Crystal	Symmetry	Case	Theory	Calculated smallest direct gap [eV]	measured
MoTe4Br	No. 2	at 4 gigapascals	PBE0@PBE	1.634	-
beta-GaSe	No. 194	shear strain of +3.38% between the [1-100] and [0001] directions	PBE+D3(BJ)	0.833	unstrained GaSe (P63/mmc): smallest direct gap 1.97 eV (powder, diffuse reflectance)
ScGe2SbTe5	P3m1	-	PBE0	1.325	-
scheelite LaNbO4	-	(001) biaxial strain, ε = +1.5%	r2SCAN	4.678	LaNbO4 (C2/c): optical gap 4.35 eV (from a fit that allows for excitons, at an unstated temperature, by diffuse reflectance, on a powder)
In3GaP2As2	Cm	-1.6% biaxial strain in the (010) plane	SCAN	0.330	-
MgZnW2O8	P2	+3% biaxial strain in the (001) plane	HSE06	4.364	-
LiZnPS4	No. 82	(001) biaxial strain, ε = -1.5%	LDA	2.836	-
MgZnAl4O8	No. 8	(001) biaxial strain, ε = +1.5%	SCAN	3.954	-